When BeAs$_{2}$ in I4$_{1}$22, No. 98 is calculated with r2SCAN+rVV10, the net magnetization is 0.0 μB/atom.
When L21-Ni$_{2}$TiAl is calculated with r²SCAN, the net magnetization is 0.0 μB/atom.
We ran GGA-PBEsol on CdZn$_{5}$ in P-6m2, No. 187 and found that its calculated electronic band gap is 0.0 eV.
When LaAcF$_{6}$ in Pm-3, No. 200 is calculated with r²SCAN, the mean atomic volume is 13 Å3/atom.
When LiTaN$_{2}$ in I4$_{1}$/amd, No. 141 is calculated with r²SCAN, the high-frequency dielectric constant ε$_{∞}$ is 9.89, the min. optical phonon freq. (Γ point) is 42 cm^-1 and the highest phonon frequency at Γ with the non-analytical term correction is 800 cm^-1.
We ran GGA-PBE on Mg$_{6}$Pd in I4/mmm, No. 139 (wavelength: 532, thickness: 10) and found that its C* is 2, its solar absorptivity of a planar surface is 11 %, its T$_{vis}$ (10 nm film) is 33 % and its width of the hyperbolic energy window is 0.00 eV.
We ran r²SCAN on Mg3P2 in Ia-3 and found that its density is 2.07 g/cc, its ΔE vs. competing phases is -212 meV atom⁻¹ and its cohesive energy (E$_{coh}$) is 3.20 eV atom⁻¹. Measurements on Mg3P2 (Ia-3) find a density of 2.06 g/cm³ (anti-Mn2O3 type, 298 K).
When Ti$_{2}$Mo$_{3}$S$_{10}$ in Cm, No. 8 (wavelength: 633, thickness: 10) is calculated with r²SCAN, the lowest of the three principal plasma energies is 0.66 eV, the middle principal plasma frequency normalised by the highest is 0.74, the R at 633 nm is 31 %, the plasmonic quality factor −ε$_{1}$/ε$_{2}$ at 633 nm is 0.00, the lightness L* is 66 and the a* (CIE 1976 L*a*b*) is -5.
When CsTaMoN4 in P63 (temperature: 300) is calculated with Boltzmann equation in PET-OMAD, on a structure that the potential relaxed and DFT didn't, the coherence fraction κ$_{C}$/κ$_{L}$ at room temperature (MLIP, BTE) is 27 %, the fraction of the scattering of heat-carrying phonons arising from four-phonon (4ph) processes at room temperature in a Boltzmann transport calculation with a machine learning interatomic potential (MLIP) is 26 % and the κ-weighted median phonon MFP (MLIP, BTE, 300 K) is 2.8 nm.
When 3R-MoSeS in R3m is calculated with HSE, the calculated electronic band gap is 1.4 eV. In the lab, MoSeS (Janus 1H monolayer, P3m1) shows an optical gap of 1.75 eV (monolayer, 77 K, photoluminescence).
We ran r2SCAN+rVV10 on SrNiPdAs$_{2}$ in I4/mmm, No. 139 and found that its maximum directional plasma frequency ω$_{p}$,max is 4.30 eV and its ħω_p,max − ħω_p,min is 2.33 eV.
We ran a learned potential, quasi-harmonic to first order, on a structure that the potential relaxed and DFT didn't on RhZr$_{3}$Te$_{3}$ in P6$_{3}$/m, No. 176 and found that its direction-averaged linear CTE at room temperature (MLIP) is 6.3 ppm/°C, its Grüneisen parameter γ at room temperature (MLIP) is 0.62, its constant-volume temperature derivative of pressure at room temperature from a machine-learned force field is 0.87 MPa/K, its MLIP-predicted coefficient of thermal expansion α$_{a}$ at room temperature is 0.1 ppm/°C, its α$_{b}$ (300 K, MLIP) is 0.1 ppm/°C and its coefficient of linear thermal expansion parallel to c at room temperature (machine learning force field) is 18.7 ppm/°C.
We ran PET-OMAD, anharmonic (SCPH), on a structure that the potential relaxed and DFT didn't on Y$_{2}$GeS in I4$_{1}$/amd, No. 141 (temperature: 300) and found that its static ω$_{min}$ in the supercell (SCPH, ML potential, T = 300 K) is 35 cm^-1, its lowest cell-doubling ω$_{static}$ (SCPH, 300 K, MLIP) is 62 cm^-1, its anharmonicity score σ^A with quantum zero-point fluctuations at room temperature from SCPH using an MLIP is 0.17, its SCPH phonon free energy at room temperature using a machine learning interatomic potential is -16.8 meV atom⁻¹, its temperature above which the structure is dynamically stable by SCPH with a machine-learning interatomic potential is 0.0 K and its anharmonicity score at room temperature for classical nuclei from SCPH with an ML potential is 0.17.
We ran HSE on RbKPdO$_{2}$ in Imm2, No. 44 and found that its calculated electronic band gap is 3.2 eV.
When La$_{2}$BeSi$_{5}$ in Amm2, No. 38 is calculated with r2SCAN+rVV10, the calculated electronic band gap is 0.0 eV.
When MgIr$_{4}$Al$_{3}$ in Im-3m, No. 229 is calculated with r²SCAN, the E$_{form}$ is -0.9 eV atom⁻¹.
When ThGe in Cmcm, No. 63 is calculated with r²SCAN, the E$_{form}$ is -0.8 eV atom⁻¹.
We ran r2SCAN, of the electrons alone, at long wavelengths on CsCaTaO4 in P4/nmm and found that its index of refraction (n) is 1.973 and its linear birefringence is 0.048.
When AuTe2Br in Cmcm is calculated with isotropic Eliashberg theory in PBEsol, the superconducting T$_{c}$ within the isotropic approximation to Eliashberg theory is 0.0 K.
We ran r2SCAN+D3 on Mg(NH$_{2}$)$_{2}$ in Ibam, No. 72 and found that its mean atomic volume is 10 Å3/atom. When Mg(NH2)2 (I41/acd) is measured, the volume is 9.67 Å³/atom (diffraction).
We ran r²SCAN on SrCaTi$_{2}$O$_{6}$ in Pmc2$_{1}$, No. 26 and found that its density is 4.57 g/cc, its ΔE vs. competing phases is 13 meV atom⁻¹ and its cohesive energy (E$_{coh}$) is 6.47 eV atom⁻¹.
When LaP$_{5}$ in P2$_{1}$/m, No. 11 is calculated with r²SCAN, the density is 3.67 g/cc, the ΔE vs. competing phases is -14 meV atom⁻¹ and the cohesive energy (E$_{coh}$) is 4.17 eV atom⁻¹.
When NaAgO2 in Cmcm is calculated with r²SCAN, the calculated Kane energy parameter of the lowest vertical band-to-band transition is 0.00 eV.
We ran GGA-PBEsol on Li$_{2}$MgPb in Fm-3m, No. 225 and found that its 300 K nanowire resistivity for a square cross section 8 nm on a side is 33.6 μΩ-cm.